MgS (F4̄3m) was studied in DFT (PBEsol), where its average volume per atom equals 22.5 Å³ per atom. In the lab, MgS (Fm-3m) shows a volume of 17.61 Å³/atom (diffraction).

BiInSb₂S₆ (Cm) (P = 8 GPa) was studied in vdW-DF3-opt1, where its average volume per atom equals 21.0 Å³ per atom.

Within BLYP, YPd₂Ga (Fm3̄m) is found to have an average volume per atom of 19.3 Å³ per atom.

Rb₂CuAuC₄ (Pmmm) was studied in DFT (PBEsol), where its average volume per atom equals 25.3 Å³ per atom.

Within DFT (PBEsol), Mg4ZnO5 (R-3m) (-1.6% biaxial strain in the (0001) plane) is found to have an average volume per atom of 9.2 Å³ per atom.

Within DFT (PBEsol), SnSi₄C (Imm2) is found to have an average volume per atom of 18.3 Å³ per atom.

PbTe₂ (I4/mcm) was studied in hybrid DFT (HSE06), where its average volume per atom equals 33.3 Å³ per atom.

ZnTe (P = 6 GPa) was studied in WC, where its average volume per atom equals 25.2 Å³ per atom. In the lab, ZnTe (F-43m) at ambient pressure shows a volume of 28.22 Å³/atom (diffraction).

Ni₉InSb₂ (P3̄m1) was studied in hybrid DFT (HSE06), where its average volume per atom equals 12.5 Å³ per atom.

CoNiGeSi (Pmc21) was studied in r²SCAN+rVV10, where its average volume per atom equals 12.3 Å³ per atom.

Within DFT (PBEsol), B2 MgY is found to have an average volume per atom of 26.5 Å³ per atom. Experimentally, it has a volume of 27.37 Å³/atom (diffraction).

Within r²SCAN-L, BaRuZnGe₂ (I4̄m2) is found to have an average volume per atom of 22.0 Å³ per atom.

ordered Sc₀.₂₅Ga₀.₂₅Al₀.₅N (P2/m) was studied in DFT (PBEsol), where its average volume per atom equals 9.3 Å³ per atom.

Within rVV10, BiSbTe₃ (Pmn2₁) is found to have an average volume per atom of 35.8 Å³ per atom.

ordered Si₀.₅Ge₀.₁Sn₀.₄ (R3m) (P = 4 GPa) was studied in DFT (PBEsol), where its average volume per atom equals 24.4 Å³ per atom.

Within hybrid DFT (HSE06), cubic Na3Sb (Fm-3m) (-0.5% uniaxial strain along [001]) is found to have an average volume per atom of 25.9 Å³ per atom. When unstrained Na3Sb (P63/mmc) is measured, the volume is 29.48 Å³/atom (diffraction).

Within DFT (r2SCAN), Sc₂PdZn (Immm) is found to have an average volume per atom of 18.2 Å³ per atom.

Ruddlesden-Popper Ba₂ZrO₄ was studied in WC, where its average volume per atom equals 16.7 Å³ per atom. In experiments on Ba2ZrO4 (I4/mmm), the volume is 17.16 Å³/atom (diffraction).

Rh10ZnCd (I4/mmm) was studied in SOGGA, where its average volume per atom equals 13.8 Å³ per atom.

Cu₂SiS₂Se (Imm2) was studied in DFT (PBEsol), where its average volume per atom equals 18.1 Å³ per atom.

anti-ThCr2Si2-type Gd₂BiO₂ was studied in hybrid DFT (HSE06), where its average volume per atom equals 20.9 Å³ per atom.

NbTi3Si4 (Pmm2) was studied in DFT (r2SCAN), where its average volume per atom equals 15.1 Å³ per atom.

ordered Ba₀.₂₅Sr₀.₇₅AuSb (C2/m) was studied in DFT (r2SCAN), where its average volume per atom equals 29.0 Å³ per atom.

zinc-blende BeSe (F-43m) was studied in DFT (PBEsol), where its average volume per atom equals 16.9 Å³ per atom.

Tl₄InBr₃I₂ (C2/m) was studied in DFT (PBEsol), where its average volume per atom equals 37.3 Å³ per atom.

Within HISS, GaB4P4Sb (Imm2) is found to have an average volume per atom of 14.1 Å³ per atom.

Within DFT (PBEsol), Ga₂AlN₂As (P3m1) (P = 4 GPa) is found to have an average volume per atom of 13.8 Å³ per atom.

TiS₂ (Pca2₁) was studied in MACE-MPA-0 (machine-learned potential), where its average volume per atom equals 17.2 Å³ per atom. When TiS2 (C2/m) is measured, the volume is 39.12 Å³/atom (diffraction).

ordered Rb₀.₇₅K₀.₂₅I (Cmmm) (-2% (001) biaxial strain) was studied in SCAN+rVV10, where its average volume per atom equals 46.3 Å³ per atom.

Within DFT (PBEsol), Zr3Pt2LiZn3 (P-62m) is found to have an average volume per atom of 16.8 Å³ per atom.

half-Heusler HfPtGe (F-43m) (+2.4% biaxial strain in the (111) plane) was studied in PET-OMAD-S (machine-learned potential), where its average volume per atom equals 19.5 Å³ per atom.

Within r²SCAN+rVV10+SOC, wurtzite InN (P63mc) is found to have an average volume per atom of 15.4 Å³ per atom. Measurements on it find a volume of 15.39 Å³/atom (diffraction).